Calculated properties

We ran revTPSS on C<sub>18</sub>H<sub>8</sub>S<sub>4</sub> in P2<sub>1</sub>/c, no. 14 and found that its theoretical min. direct gap is 2.025 eV.
We ran AM05 on the lithium scandium bismuth oxide LiSc<sub>2</sub>BiO<sub>6</sub> in R3, no. 146 (-1.5% biaxial strain in the (0001) plane) and found that its theoretical min. direct gap is 2.504 eV.
We ran hybrid DFT (HSE06) on HgZn<sub>4</sub>S<sub>3</sub>Se<sub>2</sub> in Imm2, no. 44 and found that its theoretical min. direct gap is 2.032 eV.
We ran hybrid DFT (HSE06) on PbHg<sub>4</sub>SeTe<sub>4</sub> in Imm2, no. 44 (on the lattice of CdHg4SeTe4) and found that its theoretical min. direct gap is 1.282 eV.
When C<sub>10</sub>Br<sub>8</sub>N<sub>2</sub> in P2<sub>1</sub>/c, no. 14 (at 1 GPa) is calculated with HSE06+D3(BJ), the theoretical min. direct gap is 3.411 eV.
We ran r2SCAN0 on carbon ditelluride in P4<sub>2</sub>/mnm, no. 136 and found that its theoretical min. direct gap is 3.118 eV.
We ran hybrid DFT (HSE06) on germanium dioxide in P6<sub>3</sub>22, no. 182 and found that its theoretical min. direct gap is 5.366 eV. As measured, GeO2 (rutile, P42/mnm) has a band gap of 4.68 eV (10 K, optical absorption).
When cubic hafnium(IV) nitride in I-43d, no. 220 (-1.5% biaxial strain in the (110) plane) is calculated with GW (G0W0@PBEsol), the theoretical min. direct gap is 1.632 eV. As measured, unstrained Hf3N4 (I-43d) has a band gap of 1.8 eV (at an unstated temperature, by x-ray absorption and emission).
We ran evGW@r2SCAN on the lead bismuth sulfide PbBi<sub>2</sub>S<sub>4</sub> in R-3m, no. 166 (-3% biaxial strain in the (0001) plane) and found that its theoretical min. direct gap is 1.409 eV.
When the magnesium mercury zinc telluride MgHg<sub>2</sub>ZnTe<sub>4</sub> in P-4m2, no. 115 (on the lattice of CdHg2ZnTe4) is calculated with DFT (PBEsol), the theoretical min. direct gap is 0.306 eV.
When the gallium selenide GaSe<sub>2</sub> in P1, no. 1 (+2.4% uniaxial strain along [100]) is calculated with DFT (r2SCAN), the theoretical min. direct gap is 1.080 eV.
We ran r2SCAN0 on the scandium gallium aluminum nitride Sc<sub>3</sub>Ga<sub>2</sub>Al<sub>2</sub>N<sub>7</sub> in R3m, no. 160 (+1.2% uniaxial strain along [11-20]) and found that its theoretical min. direct gap is 3.491 eV.
When In2AlGa2P4As in Cm (+2.4% uniaxial strain along [100], other dimensions held) is calculated with GLLB-SC, the theoretical min. direct gap is 1.688 eV.
When the rubidium niobium oxide Rb<sub>3</sub>NbO<sub>4</sub> in I-42m, no. 121 is calculated with evGW0@r2SCAN, the theoretical min. direct gap is 5.382 eV.
When GaSH in Amm2 is calculated with HSE06+D3, the theoretical min. direct gap is 4.098 eV.
We ran TPSSh on YTaN<sub>2</sub>O in P4mm, no. 99 (at 2.5 GPa) and found that its theoretical min. direct gap is 1.951 eV. In experiments on YTaN2O (alloy, Pnma) at ambient pressure, the band gap is 2.1 eV (diffuse reflectance).
We ran SG4 on ordered Zr<sub>0.25</sub>Ti<sub>0.75</sub>O<sub>2</sub> in Pm, no. 6 (-1.2% uniaxial strain along [010]) and found that its theoretical min. direct gap is 2.727 eV.
When Ge<sub>3</sub>SeTe<sub>2</sub> in Immm, no. 71 is calculated with GW (G0W0@r2SCAN), the theoretical min. direct gap is 0.185 eV.
We ran evGW0@r2SCAN on the strontium lanthanum indium oxide SrLaInO<sub>4</sub> in I4mm, no. 107 and found that its theoretical min. direct gap is 5.533 eV.
When the Li-Nb-Ir-Ga compound LiNbIrGa in F-43m, no. 216 is calculated with DFT (PBEsol), the theoretical min. direct gap is 1.172 eV.
We ran WC on Ge3SnSe2Te2 in P4mm (+0.8% uniaxial strain along [110]) and found that its theoretical min. direct gap is 0.429 eV.
We ran GW (G0W0@PBE) on beta-CuCNS in P6<sub>3</sub>mc, no. 186 (-2.4% uniaxial strain along [1-100]) and found that its theoretical min. direct gap is 3.195 eV. Experimentally, CuCNS (rhombohedral beta-CuCNS, R3m) has a smallest direct gap of 3.84 eV (film, UV-vis absorption).
We ran HSE06@PBE on the cadmium mercury zinc telluride CdHgZn<sub>2</sub>Te<sub>4</sub> in Cm, no. 8 (-0.5% biaxial strain in the (001) plane) and found that its theoretical min. direct gap is 1.127 eV.
We ran DD-r2SCANH on Ga3AlP2As2 in Fmm2 and found that its theoretical min. direct gap is 2.147 eV.
We ran AM05 on PbB2Te4 in I422 and found that its theoretical min. direct gap is 1.175 eV.
When ScInSe2 in R3m is calculated with MGGAC, the theoretical min. direct gap is 1.440 eV.
We ran DFT (r2SCAN) on indium vanadate-III (+1% biaxial strain in the (001) plane) and found that its theoretical min. direct gap is 3.596 eV.
When the cadmium mercury zinc sulfide CdHg<sub>3</sub>Zn<sub>4</sub>S<sub>8</sub> in P3m1, no. 156 is calculated with DFT (r2SCAN), the theoretical min. direct gap is 0.690 eV.
We ran PBE0 on zincblende cadmium sulfide in F-43m, no. 216 and found that its theoretical min. direct gap is 2.631 eV. Experiment gives it a band gap of 2.42 eV (sphalerite, 298 K).
We ran evGW@r2SCAN on the lanthanum yttrium aluminum oxide La<sub>4</sub>Y<sub>3</sub>AlO<sub>12</sub> in P-1, no. 2 (-2.4% biaxial strain in the (100) plane) and found that its theoretical min. direct gap is 8.345 eV.
We ran DFT (LDA) on ordered Cd<sub>0.125</sub>Mg<sub>0.875</sub>O in P3m1, no. 156 and found that its theoretical min. direct gap is 1.122 eV.
When tetragonal AgCdHgBSe₄ in I4̄, #82 (uniaxial [100] strain of +3%, laterally clamped) is calculated with GW (G0W0@r2SCAN), the theoretical min. direct gap is 0.642 eV.